Simulation summary

With PET-MAD-S 1.6 (machine-learned potential), we obtain for hexagonal K2Be2AsSb (space group P-6m2) a Voigt–Reuss–Hill shear modulus of 27.93 GPa, a Hill-averaged Young's modulus of 66.93 GPa, an elastic tensor component C11 of 105.9 GPa, an elastic tensor component C12 of 25.52 GPa, an elastic tensor component C13 of 8.28 GPa and an elastic tensor component C33 of 57.04 GPa.
With PET-OMat-S (machine-learned potential), we obtain for tetragonal MnCr2O4 (space group I41md) (remark: doubtful) a Voigt–Reuss–Hill shear modulus of 67.61 GPa, a Hill-averaged Young's modulus of 178.2 GPa, a ν (Hill average) of 0.318, a longitudinal wave velocity of the polycrystalline aggregate of 7.378 km/s, a polycrystalline shear wave velocity of 3.815 km/s and a Debye temperature derived from elastic moduli of 565.2 K.
With LDA, we obtain for wurtzite SiGe (space group P63mc) a Voigt–Reuss–Hill shear modulus of 62.03 GPa, a Hill-averaged Young's modulus of 150.0 GPa, an elastic tensor component C11 of 179.4 GPa, an elastic tensor component C12 of 46.63 GPa and an elastic tensor component C13 of 29.29 GPa.
With MACE-MPA-0 (machine-learned potential), we obtain for orthorhombic Fe3CoB4 (space group Imm2) a Voigt–Reuss–Hill shear modulus of 166.9 GPa, a Hill-averaged Young's modulus of 410.5 GPa, a ν (Hill average) of 0.230, a longitudinal wave velocity of the polycrystalline aggregate of 8.127 km/s, a polycrystalline shear wave velocity of 4.813 km/s and a Debye temperature derived from elastic moduli of 801.3 K.
With PBEsol+U, we obtain for cubic ScNiP (space group F-43m) a Voigt–Reuss–Hill shear modulus of 76.43 GPa, a Hill-averaged Young's modulus of 195.0 GPa, an elastic tensor component C11 of 246.2 GPa, an elastic tensor component C12 of 93.82 GPa and an elastic tensor component C44 of 76.58 GPa.
With SevenNet-0 (machine-learned potential), we obtain for monoclinic PtCuAl2 (space group Cm) a Voigt–Reuss–Hill shear modulus of 27.71 GPa, a Hill-averaged Young's modulus of 77.87 GPa, a ν (Hill average) of 0.405, a longitudinal wave velocity of the polycrystalline aggregate of 4.374 km/s, a polycrystalline shear wave velocity of 1.749 km/s and a Debye temperature derived from elastic moduli of 242.9 K.
Calculations on tetragonal KNaAl2Te4 (space group I422) with r²SCAN yield a Voigt–Reuss–Hill shear modulus of 13.08 GPa, a Hill-averaged Young's modulus of 32.85 GPa, an elastic tensor component C11 of 31.38 GPa, an elastic tensor component C12 of 18.43 GPa and an elastic tensor component C13 of 9.23 GPa.
With PET-OMat-S (machine-learned potential), we obtain for tetragonal Li5GaN2Te (space group P4/mmm) a Voigt–Reuss–Hill shear modulus of 21.90 GPa, a Hill-averaged Young's modulus of 54.91 GPa, an elastic tensor component C11 of 52.98 GPa, an elastic tensor component C12 of 15.73 GPa, an elastic tensor component C13 of 20.74 GPa and an elastic tensor component C33 of 150.1 GPa.
Calculations on CaLuB6C6 (space group R3m) with PET-OMat-S (machine-learned potential) (remark: doubtful: it relaxed to a cell whose proportions differ from the given one's by over 8%) yield a Voigt–Reuss–Hill shear modulus of 19.33 GPa, a Hill-averaged Young's modulus of 55.43 GPa, an elastic tensor component C11 of 224.0 GPa, an elastic tensor component C12 of 177.7 GPa, an elastic tensor component C13 of 147.1 GPa and an elastic tensor component C33 of 125.2 GPa.
Calculations on rhombohedral InNbCGe (space group R3m) with PET-MAD-S 1.6 (machine-learned potential) (remark: doubtful: it relaxed to a cell whose proportions differ from the given one's by over 8%) yield a Voigt–Reuss–Hill shear modulus of 6.48 GPa, a Hill-averaged Young's modulus of 19.03 GPa, an elastic tensor component C11 of 116.0 GPa, an elastic tensor component C12 of 80.32 GPa, an elastic tensor component C13 of 96.24 GPa and an elastic tensor component C33 of 149.0 GPa.
Calculations on rhombohedral CoMnSSe (space group R3m) with PET-OMat-S (machine-learned potential) (remark: doubtful) yield a Voigt–Reuss–Hill shear modulus of 37.45 GPa, a Hill-averaged Young's modulus of 98.87 GPa, an elastic tensor component C11 of 146.7 GPa, an elastic tensor component C12 of 62.66 GPa, an elastic tensor component C13 of 64.82 GPa and an elastic tensor component C33 of 145.7 GPa.
With PET-OMat-S+D3(BJ) (machine-learned potential), we obtain for rhombohedral ordered Sn0.5Ge2.5N4 (space group R-3m) a Voigt–Reuss–Hill shear modulus of 151.4 GPa, a Hill-averaged Young's modulus of 364.4 GPa, an elastic tensor component C11 of 436.0 GPa, an elastic tensor component C12 of 109.7 GPa, an elastic tensor component C13 of 74.71 GPa and an elastic tensor component C33 of 452.9 GPa.
With PET-OMAD-S (machine-learned potential), we obtain for PdPtSbAs (space group P3m1) a Voigt–Reuss–Hill shear modulus of 17.82 GPa, a Hill-averaged Young's modulus of 51.07 GPa, an elastic tensor component C11 of 148.8 GPa, an elastic tensor component C12 of 109.1 GPa, an elastic tensor component C13 of 110.8 GPa and an elastic tensor component C33 of 199.7 GPa.
With PET-OMat-S (machine-learned potential), we obtain for orthorhombic BaFe2Te3 (space group Cmcm) a Voigt–Reuss–Hill shear modulus of 10.14 GPa, a Hill-averaged Young's modulus of 27.00 GPa, a ν (Hill average) of 0.331, a longitudinal wave velocity of the polycrystalline aggregate of 2.612 km/s, a polycrystalline shear wave velocity of 1.312 km/s and a Debye temperature derived from elastic moduli of 141.5 K.
With MACE-MPA-0 (machine-learned potential), we obtain for HfTi2V2N5 (space group R3m) a Voigt–Reuss–Hill shear modulus of 117.7 GPa, a Hill-averaged Young's modulus of 303.3 GPa, an elastic tensor component C11 of 378.6 GPa, an elastic tensor component C12 of 146.5 GPa, an elastic tensor component C13 of 182.0 GPa and an elastic tensor component C33 of 375.4 GPa.
Calculations on cubic SnSe (space group Fm-3m) (in the unit cell of GeSe) with r²SCAN yield a Voigt–Reuss–Hill shear modulus of 43.51 GPa, a Hill-averaged Young's modulus of 116.2 GPa, an elastic tensor component C11 of 304.1 GPa, an elastic tensor component C12 of 24.01 GPa, an elastic tensor component C44 of 14.35 GPa and a ν (Hill average) of 0.335. In experiments on unstrained SnSe (Pnma), the Young's modulus is 26.4 GPa (ultrasonic pulse echo). In experiments on unstrained SnSe (α, Pnma), the shear modulus is 16 GPa and the Poisson's ratio is 0.22.
With WC, we obtain for diamond-cubic Ge (space group Fd-3m) a Voigt–Reuss–Hill shear modulus of 46.11 GPa, a Hill-averaged Young's modulus of 112.9 GPa, an elastic tensor component C11 of 114.1 GPa, an elastic tensor component C12 of 45.17 GPa, an elastic tensor component C44 of 56.05 GPa and a ν (Hill average) of 0.224. Experiment gives it a shear modulus of 52 GPa (300 K), a Young's modulus of 130 GPa, a C11 of 128.9 GPa (single crystal, 300 K), a C12 of 48.26 GPa (diamond, single crystal, 298 K), a C44 of 68.16 GPa and a Poisson's ratio of 0.27 (298 K).
With GGA-PBEsol, we obtain for YScInN3 (space group P3m1) a Voigt–Reuss–Hill shear modulus of 106.0 GPa, a Hill-averaged Young's modulus of 267.0 GPa, an elastic tensor component C11 of 355.2 GPa, an elastic tensor component C12 of 112.6 GPa and an elastic tensor component C13 of 97.67 GPa.
With optB88-vdW, we obtain for As (space group Pm-3m) (remark: doubtful: the k-mesh, or the interpolation on it, may be too coarse) a Voigt–Reuss–Hill shear modulus of 35.59 GPa, a Hill-averaged Young's modulus of 91.23 GPa, an elastic tensor component C11 of 146.3 GPa and an elastic tensor component C12 of 31.32 GPa. As measured, As (R-3m) has a Young's modulus of 75.8 GPa.
With PET-MAD-S 1.6 (machine-learned potential), we obtain for trigonal Se (space group P3121) a Voigt–Reuss–Hill shear modulus of 4.65 GPa, a Hill-averaged Young's modulus of 11.61 GPa, an elastic tensor component C11 of 6.41 GPa, an elastic tensor component C12 of 2.09 GPa, an elastic tensor component C13 of 6.34 GPa and an elastic tensor component C33 of 59.43 GPa. Experiment gives it a shear modulus of 6.46 GPa (gray), a Young's modulus of 23.4 GPa (hexagonal, isotropic average of single-crystal elastic constants, ultrasonics), a C11 of 18.7 GPa (hexagonal, single crystal, 300 K), a C12 of 6.6 GPa (at room temperature, on a single crystal), a C13 of 25.2 GPa (trigonal, single crystal, 298 K) and a C33 of 74.1 GPa (hexagonal, single crystal, 300 K).
With r²SCAN, we obtain for cubic CsLiWO4 (space group F-43m) a Voigt–Reuss–Hill shear modulus of 14.24 GPa, a Hill-averaged Young's modulus of 37.84 GPa, an elastic tensor component C11 of 47.95 GPa, an elastic tensor component C12 of 31.41 GPa and an elastic tensor component C44 of 20.48 GPa.
Calculations on hexagonal CaCdGeP2 (space group P63mc) with GGA-PBEsol (remark: doubtful) yield a Voigt–Reuss–Hill shear modulus of 17.53 GPa, a Hill-averaged Young's modulus of 47.42 GPa, an elastic tensor component C11 of 75.97 GPa, an elastic tensor component C12 of 54.41 GPa, an elastic tensor component C13 of 35.44 GPa and an elastic tensor component C33 of 81.91 GPa.
Calculations on hexagonal Na3P (space group P63/mmc) with GGA-PBEsol yield a Voigt–Reuss–Hill shear modulus of 15.33 GPa, a Hill-averaged Young's modulus of 38.42 GPa, an elastic tensor component C11 of 51.26 GPa, an elastic tensor component C12 of 20.95 GPa and an elastic tensor component C13 of 6.85 GPa.
Calculations on B5P2As2Sb (space group Imm2) with SevenNet-l3i5+D3(BJ) (machine-learned potential) yield a Voigt–Reuss–Hill shear modulus of 71.73 GPa, a Hill-averaged Young's modulus of 183.7 GPa, a ν (Hill average) of 0.281, a Vickers hardness (empirical model) of 10.83 GPa, a longitudinal wave velocity of the polycrystalline aggregate of 6.995 km/s and a polycrystalline shear wave velocity of 3.864 km/s.
With MACE-MPA-0 (machine-learned potential), we obtain for In3P2Sb (space group Imm2) a Voigt–Reuss–Hill shear modulus of 22.40 GPa, a Hill-averaged Young's modulus of 59.26 GPa, a ν (Hill average) of 0.323, a Vickers hardness (empirical model) of 3.382 GPa, a longitudinal wave velocity of the polycrystalline aggregate of 4.138 km/s and a polycrystalline shear wave velocity of 2.117 km/s.
With GGA-PBEsol, we obtain for B2 TiZn (space group Pm-3m) (remark: doubtful) a Voigt–Reuss–Hill shear modulus of 57.49 GPa, a Hill-averaged Young's modulus of 150.2 GPa, an elastic tensor component C11 of 157.0 GPa and a ν (Hill average) of 0.306.
Calculations on cubic Fe (space group Fm-3m) with SevenNet-0 (machine-learned potential) yield a Voigt–Reuss–Hill shear modulus of 53.97 GPa, a Hill-averaged Young's modulus of 108.2 GPa, an elastic tensor component C11 of 48.56 GPa, an elastic tensor component C12 of 30.03 GPa, an elastic tensor component C44 of 138.7 GPa and a ν (Hill average) of 0.002. Experiment gives Fe (Im-3m) a shear modulus of 78 GPa (polycrystal, 300 K) and a Poisson's ratio of 0.29 (polycrystal, 295 K). Experiment gives Fe (α, Im-3m) a Young's modulus of 210 GPa (293 K).
Calculations on trigonal ordered Sn0.25Si0.75 (space group P3m1) with PET-MAD-S 1.6 (machine-learned potential) yield a Voigt–Reuss–Hill shear modulus of 40.83 GPa, a Hill-averaged Young's modulus of 102.9 GPa, an elastic tensor component C11 of 127.1 GPa, an elastic tensor component C12 of 47.53 GPa, an elastic tensor component C13 of 32.63 GPa and an elastic tensor component C33 of 165.4 GPa.
With PET-OMat-S (machine-learned potential), we obtain for ZrTiAs2 (space group P3m1) (P3m1 order with 32% unlike pairs) a Voigt–Reuss–Hill shear modulus of 65.49 GPa, a Hill-averaged Young's modulus of 165.4 GPa, an ω_max(Γ) of the simulation cell of 285.2 cm⁻¹ and a relative energy taking the P-6m2 atomic ordering with 27% unlike-species pairs as zero of 3.289 meV atom⁻¹.
With LDA, we obtain for tetragonal GaBP2 (space group P-4m2) a Voigt–Reuss–Hill shear modulus of 83.84 GPa, a Hill-averaged Young's modulus of 205.3 GPa, an elastic tensor component C11 of 240.5 GPa, an elastic tensor component C12 of 40.24 GPa, an elastic tensor component C13 of 79.80 GPa and an elastic tensor component C33 of 240.2 GPa.
With SevenNet-0 (machine-learned potential), we obtain for tetragonal Pt2Cu3 (space group I4/mmm) (remark: doubtful: it relaxed to a cell whose proportions differ from the given one's by over 8%) a Voigt–Reuss–Hill shear modulus of 54.87 GPa, a Hill-averaged Young's modulus of 150.6 GPa, an elastic tensor component C11 of 335.6 GPa, an elastic tensor component C12 of 89.76 GPa, an elastic tensor component C13 of 170.3 GPa and an elastic tensor component C33 of 239.8 GPa.
With SevenNet-l3i5+D3(BJ) (machine-learned potential), we obtain for trigonal Cd3Mg3SSe5 (space group P3m1) a Voigt–Reuss–Hill shear modulus of 14.32 GPa, a Hill-averaged Young's modulus of 39.24 GPa, an elastic tensor component C11 of 70.97 GPa, an elastic tensor component C12 of 43.57 GPa, an elastic tensor component C13 of 36.75 GPa and an elastic tensor component C33 of 76.33 GPa.